DFT results

We ran HSE06@PBE on Cd6S5Se (Cm) (biaxial ε_∥ = +1%, (001) plane) and found that its computed smallest direct gap is 1.905 eV.
Experimentally, SiC (cubic, F-43m) has a smallest direct gap of 6.0 eV (300 K). We ran GW (G₀W₀@LDA) on 2H-SiC (P63mc) and found that its computed smallest direct gap is 4.974 eV.
When Na3AsSe4 (I-43m) is calculated with PBEsol, the computed smallest direct gap is 0.381 eV.
When LiPb2LaTi4O12 (I4/mmm) is calculated with r²SCAN0, the computed smallest direct gap is 4.374 eV.
When unstrained BaSe3 (P-421m) is measured, the smallest direct gap is 1.7 eV (powder, optical absorption edge). When BaSe3 (P-421m) ([100] axis strained uniaxially by +3%) is calculated with GW (G₀W₀@PBE), the computed smallest direct gap is 1.828 eV.
We ran LDA on SiGe (Pmma) ([001] axis strained uniaxially by -0.8%) and found that its computed smallest direct gap is 0.474 eV.
When BAl3N4 (Cm) is calculated with HSE03, the computed smallest direct gap is 5.076 eV.
We ran HSE06@PBE on cubic Li3Bi (Fm-3m) and found that its computed smallest direct gap is 1.657 eV.